PBE+D3(BJ) predicts that the (010) face of Ga (Cmce, No. 64) (d$_{slab}$ = 7.7 Å) (remark: doubtful) has a D(E) averaged from about 0.2 eV below to about 0.2 eV above E$_{F}$ of 0.439 states/eV per atom.
GGA-PBE gives the (100) face of monoclinic WP$_{2}$ (d$_{slab}$ = 7.4 Å) a D(E) averaged from about 0.2 eV below to about 0.2 eV above E$_{F}$ of 0.506 states/eV per atom.
LDA gives the (001) surface of CuAl4 (Immm) (7.0 Å film) a D(E) averaged from about 0.2 eV below to about 0.2 eV above E$_{F}$ of 0.425 states/eV per atom.
r²SCAN+rVV10 gives Ge$_{3}$C (P6$_{3}$mc, No. 186) a D(E) averaged from about 0.2 eV below to about 0.2 eV above E$_{F}$ of 0.151 states/eV per atom.
GGA-PBE gives La$_{2}$Au$_{2}$SnAs (P$\bar{6}$m2, No. 187) a D(E) averaged from about 0.2 eV below to about 0.2 eV above E$_{F}$ of 0.783 states/eV per atom.
LDA predicts that YCl (R-3m) has a D(E) averaged from about 0.2 eV below to about 0.2 eV above E$_{F}$ of 1.766 states/eV per atom and a Fermi-surface average of v$_{F}$ of 0.895 10⁵ m/s.
LDA gives the (11-20) surface of TiMoC (P3m1) (7.5 Å film) a D(E) averaged from about 0.2 eV below to about 0.2 eV above E$_{F}$ of 0.788 states/eV per atom.
LDA gives the (010) face of TiMoCo (Ima2, No. 46) (d$_{slab}$ = 11.7 Å) a D(E) averaged from about 0.2 eV below to about 0.2 eV above E$_{F}$ of 1.196 states/eV per atom.
vdW-DF predicts that the (001) face of Ti$_{2}$VN$_{3}$ (I4/mmm, No. 139) (d$_{slab}$ = 12.5 Å) has a D(E) averaged from about 0.2 eV below to about 0.2 eV above E$_{F}$ of 0.586 states/eV per atom.
LDA predicts that a sheet of 1T-TaS$_{2}$ (P$\bar{3}$m1, No. 164) (number of layers: 3) has a D(E) averaged from about 0.2 eV below to about 0.2 eV above E$_{F}$ of 0.492 states/eV per atom.
LDA gives AgCu$_{2}$Al$_{3}$ (P2/m, No. 10) a D(E) averaged from about 0.2 eV below to about 0.2 eV above E$_{F}$ of 0.317 states/eV per atom.
WC gives fcc Co a D(E) averaged from about 0.2 eV below to about 0.2 eV above E$_{F}$ of 1.148 states/eV per atom, a Fermi-surface average of v$_{F}$ of 3.737 10⁵ m/s, a spin polarization near E$_{F}$ of -73.30 % and a maximum atom-resolved spin moment of 1.660 μB. In experiments on Co (cubic close-packed (fcc), nanocrystalline, Fm-3m), the ordered moment is 1.8 μB (film, 21.6 nm, for Co, 300 K, SQUID magnetometry).
GGA-PBE predicts that the (001) face of RuPt$_{4}$ (Immm, No. 71) (d$_{slab}$ = 13.8 Å) has a D(E) averaged from about 0.2 eV below to about 0.2 eV above E$_{F}$ of 1.114 states/eV per atom.
r²SCAN+rVV10 gives LiNiOS (P3m1) a D(E) averaged from about 0.2 eV below to about 0.2 eV above E$_{F}$ of 0.536 states/eV per atom and a Fermi-surface average of v$_{F}$ of 3.013 10⁵ m/s.
GGA-PBE predicts that the (110) surface of L10 FeNi (P4/mmm) (8.7 Å film) has a D(E) averaged from about 0.2 eV below to about 0.2 eV above E$_{F}$ of 0.849 states/eV per atom, a spin polarization near E$_{F}$ of -62.08 % and a maximum atom-resolved spin moment of 2.942 μB.
GGA-PBE gives a (010) film of RhSi (about 9 Å thick, with Ni for the outermost Rh) a D(E) averaged from about 0.2 eV below to about 0.2 eV above E$_{F}$ of 0.335 states/eV per atom.
GGA-PBE predicts that YTe (P6$_{3}$/mmc, No. 194) has a D(E) averaged from about 0.2 eV below to about 0.2 eV above E$_{F}$ of 0.742 states/eV per atom.
LDA predicts that the (100) face of MoFeP (Pnma, No. 62) (d$_{slab}$ = 11.7 Å) (remark: doubtful) has a D(E) averaged from about 0.2 eV below to about 0.2 eV above E$_{F}$ of 0.961 states/eV per atom.
LDA gives WC-type NbN a D(E) averaged from about 0.2 eV below to about 0.2 eV above E$_{F}$ of 0.126 states/eV per atom.
GGA-PBE predicts that the (110) surface of Fe2PtPd (Pmmm) (8.7 Å film) has a D(E) averaged from about 0.2 eV below to about 0.2 eV above E$_{F}$ of 0.867 states/eV per atom, a spin polarization near E$_{F}$ of -62.95 % and a maximum atom-resolved spin moment of 3.074 μB.
LDA predicts that PdNiB (Pmn21) has a D(E) averaged from about 0.2 eV below to about 0.2 eV above E$_{F}$ of 0.340 states/eV per atom.
GGA-PBEsol gives the (110) face of Cu (d$_{slab}$ = 5.0 Å) (remark: doubtful) a D(E) averaged from about 0.2 eV below to about 0.2 eV above E$_{F}$ of 0.380 states/eV per atom.
revPBE gives the (110) surface of PtNiGeSi (P4mm) (9.5 Å film) a D(E) averaged from about 0.2 eV below to about 0.2 eV above E$_{F}$ of 0.260 states/eV per atom.
r²SCAN predicts that the (010) face of WCrSi$_{4}$ (C2/m, No. 12) (d$_{slab}$ = 9.4 Å) (remark: doubtful) has a D(E) averaged from about 0.2 eV below to about 0.2 eV above E$_{F}$ of 0.590 states/eV per atom.
GGA-PBEsol predicts that YPtGa$_{3}$ (I$\bar{4}$m2, No. 119) has a D(E) averaged from about 0.2 eV below to about 0.2 eV above E$_{F}$ of 0.425 states/eV per atom.
GGA-PBEsol gives the (10$\bar{1}$0) face of NiAs-type CrSb (P6$_{3}$/mmc, No. 194) (d$_{slab}$ = 3.4 Å) a D(E) averaged from about 0.2 eV below to about 0.2 eV above E$_{F}$ of 0.866 states/eV per atom, a spin polarization near E$_{F}$ of 48.23 % and a maximum atom-resolved spin moment of 3.078 μB.
LDA predicts that the (100) face of HfVO$_{4}$ (Cmmm, No. 65) (d$_{slab}$ = 13.1 Å) has a D(E) averaged from about 0.2 eV below to about 0.2 eV above E$_{F}$ of 0.236 states/eV per atom, a spin polarization near E$_{F}$ of 99.95 % and a maximum atom-resolved spin moment of 1.036 μB.
LDA predicts that the (001) surface of CoCu2 (I4/mmm) (11.0 Å film) has a D(E) averaged from about 0.2 eV below to about 0.2 eV above E$_{F}$ of 0.969 states/eV per atom, a spin polarization near E$_{F}$ of -60.21 % and a maximum atom-resolved spin moment of 1.450 μB.
revPBE predicts that the (001) surface of β-tin Si (I41/amd) (10.5 Å film) has a D(E) averaged from about 0.2 eV below to about 0.2 eV above E$_{F}$ of 0.338 states/eV per atom.
GGA-PBEsol gives the (001) face of Nb$_{5}$Se$_{2}$S$_{2}$ (C2/m, No. 12) (d$_{slab}$ = 20.8 Å) a D(E) averaged from about 0.2 eV below to about 0.2 eV above E$_{F}$ of 0.581 states/eV per atom.
GGA-PBE predicts that MoCo$_{2}$B$_{4}$ (Immm, No. 71) has a D(E) averaged from about 0.2 eV below to about 0.2 eV above E$_{F}$ of 0.276 states/eV per atom.
optB88-vdW predicts that the (11-20) surface of ZrNbC2 (R-3m) (8.0 Å film) has a D(E) averaged from about 0.2 eV below to about 0.2 eV above E$_{F}$ of 0.292 states/eV per atom.